First-principles data

NaInH2O2 [C2] by LDA (remark: doubtful) => cell volume per atom 11.2 A^3/atom
rock-salt NaBr [Fm-3m] by vdW-DF-cx => cell volume per atom 27.0 A^3/atom [experiment: volume = 26.65 Å³/atom (305 K, diffraction)]
CdZnGe2O6 [R3] by PBE => cell volume per atom 11.2 A^3/atom
ordered SrZr0.5Ti0.5O3 [I4/m] by PET-MAD-S 1.6 (machine-learned potential) => cell volume per atom 12.9 A^3/atom
Sr3Zr2SnO9 [Cmmm] by PBEsol => cell volume per atom 13.9 A^3/atom
Cs2O [Fm-3m] by PBEsol => cell volume per atom 29.6 A^3/atom [experiment: Cs2O (R-3m): volume = 33.10 Å³/atom (diffraction)]
ordered Hf0.5Zr0.5O2 [Pc] by PBE => cell volume per atom 11.9 A^3/atom
Ir4Pt2CoNiSi8 [Cm] by PBEsol => cell volume per atom 13.8 A^3/atom
alpha-SnO [P4/nmm] by PBE+D3(BJ) => cell volume per atom 17.5 A^3/atom [experiment: volume = 17.48 Å³/atom (diffraction)]
Hg2MnReO6 [Fm-3m] by SevenNet-0 (machine-learned potential) (remark: not the ground state) => cell volume per atom 13.4 A^3/atom
Pt2Si3 [P63/mmc] by r²SCAN => cell volume per atom 15.9 A^3/atom
alpha-Ge by PBE => cell volume per atom 24.0 A^3/atom [experiment: volume = 22.64 Å³/atom (298 K, diffraction)]
ZrSnS4 [C2/m] by LDA => cell volume per atom 21.4 A^3/atom
ordered In0.5Al0.25Ga0.25N [P3m1] by PBEsol => cell volume per atom 13.2 A^3/atom
SrPd2AsP [Fmm2] by SevenNet-0 (machine-learned potential) => cell volume per atom 19.5 A^3/atom
ordered CdSe0.5Te0.5 [R3m] by PBE => cell volume per atom 32.9 A^3/atom
BaSrTi2O6 [Amm2] by PBE => cell volume per atom 12.8 A^3/atom
In2SbAs [P-4m2] by r²SCAN+D4 => cell volume per atom 31.5 A^3/atom
SrZn2Sb2 [P-3m1] by MACE-MPA-0 (machine-learned potential) => cell volume per atom 27.9 A^3/atom [experiment: volume = 27.06 Å³/atom (diffraction)]
ordered Ge1.5Si1.5N4 [P-6] by PET-OMat-S+D3(BJ) (machine-learned potential) => cell volume per atom 11.4 A^3/atom
ordered AlSb0.25P0.75 [P-43m] by PBEsol => cell volume per atom 22.4 A^3/atom
CuAgGa2Se4 [I-4] by PBEsol => cell volume per atom 22.9 A^3/atom
CsCl-type ScAl by PBE => cell volume per atom 19.3 A^3/atom
TaAs2 [C2/m] by PBE => cell volume per atom 18.3 A^3/atom